Calculated properties

We ran HSE06 on radium bismuth tantalum oxide (Ra2BiTaO6) in I4/m, no. 87 and found that its calculated E_g is 3.81 eV.
When rubidium thallium magnesium telluride (RbTlMg3Te4) in P2, no. 3 is calculated with HSE06, the calculated E_g is 2.41 eV.
When RbGaSiF6 in F-43m is calculated with r2SCAN+rVV10, the calculated E_g is 5.69 eV.
We ran r2SCAN on Ti2GaC MAX phase and found that its calculated E_g is 0.00 eV.
When sodium silver antimonide (Na3Ag3Sb2) in R-3m, no. 166 is calculated with r2SCAN+rVV10, the calculated E_g is 0.50 eV.
When NaLi(N3)2 in P-1, no. 2 is calculated with r2SCAN+rVV10, the calculated E_g is 4.38 eV.
We ran HSE06 on lead cyanamide in C2/m, no. 12 and found that its calculated E_g is 2.17 eV.
We ran GW (G0W0 from r2SCAN) on wolframite-type scandium tantalate and found that its calculated E_g is 6.35 eV.
We ran HSE06 on TlGaCl4 in I41/a and found that its calculated E_g is 5.11 eV.
We ran HSE06 on mercury indium sulfide in I-4, no. 82 and found that its calculated E_g is 2.12 eV. Experiment gives HgIn2S4 (Fd-3m) a band gap of 1.64 eV (300 K, optical transmission).
We ran HSE06 on rubidium cadmium scandium selenide (RbCdScSe3) in Cmcm, no. 63 and found that its calculated E_g is 2.62 eV.
We ran GW (G0W0 from r2SCAN) on KSbP2Se6 in P2_1, no. 4 (start: r²SCAN) and found that its calculated E_g is 2.95 eV.